formula & symmetry & case & theory & remark & result & lab value \\
\hline
W3Fe & No. 225 & - & HSE06 & not the ground state & elastic constant C44 118.9 GPa; largest spin moment on one atom 3.130 μB; Poisson's ratio (Hill average) 0.327; longitudinal speed of sound in a polycrystal 4.896 km/s; transverse speed of sound in a polycrystal 2.484 km/s; elastic Debye temperature 335.1 K & - \\
Ti4NiAu & P4/mmm & - & PET-OMat-S (machine-learned potential) & - & bulk modulus 134 GPa & - \\
PdGe & No. 198 & at p = 15 GPa & PET-OMAD-S (machine-learned potential) & - & volume 14.0 Å³ per atom & PdGe (Pnma) at ambient pressure: volume = 15.75 Å³/atom (diffraction) \\
Cd4Zn2Se2TeS3 & No. 1 & - & PET-MAD-S 1.6 (machine-learned potential) & - & volume 25.8 Å³ per atom & - \\
ordered Zr0.5Ti1.5C & No. 6 & - & HSE06 & - & calculated band gap 0.00 eV & - \\
TiTe2 & P63mc & - & r2SCAN+D3(BJ) & - & volume 27.5 Å³ per atom & TiTe2 (P-3m1): volume = 26.76 Å³/atom (diffraction) \\
BaCdCu2P2 & No. 164 & same cell size and shape as BaMgCu2P2 & PBEsol & - & density of states within about 0.2 eV of the Fermi level 0.117 states/eV per atom & - \\
TaZnAl2 & No. 119 & - & HSE06 & doubtful: it includes the strain energy of another functional's geometry & formation energy -0.22 eV per atom & - \\
NaMnSb & No. 129 & -0.5% uniaxial deformation along [100] & HSE06 & - & highest zone-centre vibration of the computed cell 204.1 cm⁻¹; largest spin moment on one atom 4.594 μB; energy relative to the unstrained cell 0.076 meV/atom; uniaxial stress, positive in tension -0.226 GPa & unstrained NaMnSb (PbFCl type, P4/nmm): ordered moment = 4.08 μB (for Mn, extrapolated to 0 K) \\
MgHg6Se5Te2 & No. 160 & - & r2SCAN & - & density 7.216 g/cm³; mean distance to the nearest neighbour 2.689 Å; lattice constant a 4.443 Å; lattice constant c 75.84 Å; mean distance from the Hg site to its 4 nearest neighbours 2.720 Å & - \\
Rb2TaSI5 & No. 107 & - & r2SCAN & - & formation energy -1.28 eV per atom & - \\
Na3VS2Se2 & No. 35 & - & HSE06 & doubtful: it includes the strain energy of another functional's geometry & formation energy -1.07 eV per atom & - \\
Sc2SeS & R3m & - & TPSS & - & formation energy -1.87 eV per atom & - \\
ordered Hf0.5Ti0.5Ge2 & No. 38 & (001)-plane biaxial strain: +2.4% & PBEsol & - & volume 17.0 Å³ per atom & - \\
Sc3O & No. 167 & - & PBEsol & - & formation energy -1.53 eV per atom & - \\
TaPt4 & I4/m & - & r2SCAN & - & lattice constant a 6.301 Å; lattice constant c 3.924 Å; density 20.49 g/cm³; mean distance to the nearest neighbour 2.771 Å; mean distance from Ta to its 12 nearest neighbours 2.795 Å & - \\